DFT results

[DFT-PBEsol] trigonal SrGaGeH (space group #156): calculated E_gap = 0.41 eV
[HSEsol] Cd5S3Se2 (space group R3m): calculated E_gap = 1.58 eV
[hybrid DFT (HSE06)] SnSrTiZrO6 (space group F-43m): calculated E_gap = 3.50 eV
[HSE06@PBE] trigonal In₆GaAlN₈ (space group #156), -4.5% uniaxial strain along [0001]: calculated E_gap = 1.40 eV
[DFT-PBE] monoclinic Pt₄GeSi₃ (space group #6), on the lattice of Ni4GeSi3: calculated E_gap = 0.00 eV
[DFT-PBEsol] wurtzite BAs (space group P63mc), -1.2% biaxial strain in the (0001) plane: calculated E_gap = 1.03 eV; vs expt.: unstrained BAs (zincblende, F-43m): band gap = 1.82 eV
[DFT-PBE] rhombohedral RbLiTa₂O₆ (space group #155): calculated E_gap = 2.36 eV
[HSE03] tetragonal Ba₂InVO₆ (space group #123): calculated E_gap = 0.00 eV
[DFT-PBEsol] tetragonal Sr₂NiMoO₆ (strontium nickel molybdate) (space group #87), +3% uniaxial strain along [100], other dimensions held: calculated E_gap = 0.48 eV; vs expt.: Sr2NiMoO6 (I4/m): band gap = 2.1 eV (nanostructure, optical absorption)
[r2SCAN+SOC] trigonal BeCdHgSe₃ (space group #156): calculated E_gap = 0.55 eV
[DFT-PBEsol] InGaAsSb (space group Pmm2), -2.4% biaxial strain in the (100) plane: calculated E_gap = 0.00 eV
[DFT (r2SCAN)] monoclinic Ga₇AlN₈ (space group #8): calculated E_gap = 2.64 eV
[DFT (LDA)] orthorhombic Pd₂FeCo (space group #25): calculated E_gap = 0.00 eV
[DFT (LDA)] rhombohedral Cd₂Mg₃S₄Te (space group #160): calculated E_gap = 0.15 eV
[DFT-PBE] orthorhombic InSbSe₄ (space group #65): calculated E_gap = 0.00 eV
[DFT (r2SCAN)] orthorhombic zinc silicon nitride, +1.6% biaxial strain in the (010) plane: calculated E_gap = 3.75 eV
[r2SCAN+rVV10] orthorhombic GaBN₂ (space group #39): calculated E_gap = 3.02 eV
[HSE06@PBE] orthorhombic Mo₂S₃Te (space group #31): calculated E_gap = 1.01 eV
[PBE+D3(BJ)] orthorhombic AlB₃N₄ (space group #44), at 8 GPa: calculated E_gap = 3.01 eV
[DFT-PBEsol] tetragonal Fe₃Ni₂ (space group #123), +1% biaxial strain in the (001) plane: calculated E_gap = 0.00 eV
[hybrid DFT (HSE06)] monoclinic HfSi₂O₆ (space group #5), on the lattice of GeSi2O6: calculated E_gap = 6.96 eV
[HSE06@PBE] PbCdTe2 (space group I4/mcm): calculated E_gap = 0.61 eV
[WC] rhombohedral Y₃LuO₆ (space group #146), +3.6% biaxial strain in the (0001) plane, other dimensions held: calculated E_gap = 3.90 eV
[r2SCAN+rVV10] tetragonal Mg₂CuZnO₄ (space group #99): calculated E_gap = 0.00 eV
[hybrid DFT (HSE06)] NaCl-type cesium iodide, +1.5% biaxial strain in the (001) plane: calculated E_gap = 4.94 eV; vs expt.: unstrained CsI (B2 (CsCl-type), Pm-3m): band gap = 6.3 eV
[DFT (r2SCAN)] monoclinic silver carbonate, -2.4% uniaxial strain along [010], other dimensions held: calculated E_gap = 0.84 eV; vs expt.: unstrained Ag2CO3 (monoclinic, P21/m): band gap = 2.5 eV
[DFT-PBEsol] MgHgS2 (space group P-4m2): calculated E_gap = 1.08 eV
[PBEsol+D3(BJ)] trigonal MgCdZn₂S₄ (space group #156), -3% uniaxial strain along [0001], other dimensions held: calculated E_gap = 1.57 eV
[hybrid DFT (HSE06)] cubic Cs₂SnBr₆ (cesium hexabromostannate) (space group #225), on the lattice of Cs2SnI6: calculated E_gap = 2.83 eV
[DFT (r2SCAN)] trigonal CdZnSe₂ (space group #156): calculated E_gap = 1.22 eV; vs expt.: CdZnSe2 (alloy, F-43m): band gap = 2.1 eV (experimental value quoted from Adachi's 2009 compilation)
[PBE0@PBE] monoclinic Ge₃Si₅ (space group #8), +0.75% uniaxial strain along [100]: calculated E_gap = 1.56 eV
[GW (G0W0 from PBE)] alpha-B (space group R-3m): calculated E_gap = 1.90 eV; vs expt.: B (phase not stated): band gap = 1.55 eV (298 K)